Crystal	Space group	System	measured	Theory	Remark	Result
Cs2AgBiCl6 double perovskite	#225	-	volume 31.43 Å³/atom (293 K, diffraction)	vdW-DF-C09	-	volume 30.8 Å³/atom
YZrSbO6	P312	-	-	TASK	doubtful	hole mass (harmonic mean over directions) 3.003 m_e
ReW3Se7Te	P3m1	-	-	optB88-vdW	-	volume 21.6 Å³/atom
orthorhombic TaRh2	#65	-0.75% biaxial strain in the (100) plane	-	PBEsol	-	density of states within about 0.2 eV of the Fermi level 0.497 states/eV per atom; energy relative to the unstrained cell 2.090 meV/atom; mean in-plane stress, positive in tension -2.958 GPa
monoclinic C4H7I2NS2	#9	-	volume 15.58 Å³/atom (293 K, diffraction)	HSE06+D3(BJ)	-	volume 14.6 Å³/atom
monoclinic Sc4Co2Sn5	#12	-	-	MACE-MPA-0 (machine-learned potential)	-	volume 21.1 Å³/atom
CsAcS2	P63/mmc	-	-	SCAN+rVV10	-	mean electron effective mass 0.56 m_e
Hf2MoPt	P4/mmm	-	-	HSE06	-	density of states within about 0.2 eV of the Fermi level 0.519 states/eV per atom; mean Fermi velocity 5.203 10⁵ m/s; shear modulus (Hill average) 63.41 GPa; Young's modulus (Hill average) 170.3 GPa; elastic constant C11 284.8 GPa; elastic constant C12 154.4 GPa